compound; space group; case; functional; average phonon thermal conductivity at 300 K from Boltzmann transport with an ML potential [W/m-K]; κL along the highest-κL direction (BTE, MLIP, 300 K) [W/m-K]; phonon thermal conductivity κph in the direction where it is lowest, from the Boltzmann equation with an ML potential at 300 K [W/m-K]; ratio of κL along the most conductive direction to that along the least conductive at 300 K (Boltzmann transport, ML interatomic potential); direction-averaged LTC in the isotopically pure limit at 300 K (MLP-based phonon BTE) [W/m-K]; MLIP-BTE average phonon linewidth normalized by frequency at 300 K [%]; lab value
Cs2Cu2TiSe4; P4_2/mcm; temperature: 300; Boltzmann equation in PET-MAD, on a structure that the potential relaxed and DFT didn't; 1.17; 1.33; 0.85; 1.56; 1.19; 2.5; -
ZrBrCl; P-6m2; temperature: 300; Boltzmann equation in PET-MAD (on a structure that the potential relaxed and DFT didn't); 16.30; 24.20; 0.30; 70.26; 17.20; 0.7; -
LuIn2Ga3O9; P6_3cm; temperature: 300; Boltzmann equation in PET-MAD, on a structure that the potential relaxed and DFT didn't; 12.53; 15.40; 11.09; 1.39; 12.66; 1.6; -
CsYZnTe3; R3m; temperature: 300; Boltzmann equation in PET-MAD, on a structure that the potential relaxed and DFT didn't; 2.04; 2.35; 1.42; 1.66; 2.06; 1.7; -
NiAs-type BaO; P6_3/mmc; temperature: 300; Boltzmann equation in PET-MAD, on a structure that the potential relaxed and DFT didn't; 3.70; 4.17; 3.47; 1.20; 3.71; 6.0; BaO (Fm-3m): thermal conductivity = 2.3 W/(m K) (300 K)
LuTaN2; R3m; temperature: 300; Boltzmann equation in PET-MAD (on a structure that the potential relaxed and DFT didn't); 73.60; 88.00; 44.6; 1.98; 73.60; 0.3; -
BaHf(BO3)2; R-3; temperature: 300; Boltzmann equation in PET-OMat, on a structure that the potential relaxed and DFT didn't; 2.08; 2.27; 1.71; 1.32; 2.11; 4.5; -
SrZrV2O8; I-4; temperature: 300; Boltzmann equation in PET-OMat (on a structure that the potential relaxed and DFT didn't); 1.80; 2.00; 1.40; 1.40; 1.80; 6.2; -
KYS2; R-3m; temperature: 300; Boltzmann equation in PET-MAD, on a structure that the potential relaxed and DFT didn't; 5.52; 6.50; 3.57; 1.82; 5.57; 1.3; -
YBO3; C2/c; temperature: 300, grain: 20; Boltzmann equation in PET-MAD, on a structure that the potential relaxed and DFT didn't; 6.14; 6.59; 5.77; 1.14; 6.16; 1.7; -
ZnReN3; Cc; temperature: 300, grain: 50; Boltzmann equation in PET-MAD, on a structure that the potential relaxed and DFT didn't; 5.06; 5.93; 4.22; 1.41; 5.09; 2.1; -
La2HgS2Br4; C2/m; temperature: 300; Boltzmann equation in PET-MAD, on a structure that the potential relaxed and DFT didn't; 1.22; 1.66; 0.58; 2.86; 1.22; 2.8; -
ScTaO4; I4_1md; temperature: 300; Boltzmann equation in PET-MAD, on a structure that the potential relaxed and DFT didn't; 8.21; 10.73; 6.95; 1.54; 8.21; 2.2; -
RbAsO2; Pbcm; temperature: 300; Boltzmann equation in PET-MAD, on a structure that the potential relaxed and DFT didn't; 2.32; 4.73; 0.79; 6.01; 2.32; 3.8; -
Rb3AsSe4; R3c; temperature: 300; Boltzmann equation in PET-MAD, on a structure that the potential relaxed and DFT didn't; 0.30; 0.31; 0.27; 1.16; 0.30; 6.3; -
NaLi2PS4; I-42m; temperature: 300; Boltzmann equation in PET-MAD, on a structure that the potential relaxed and DFT didn't; 1.25; 1.42; 0.90; 1.57; 1.26; 7.3; -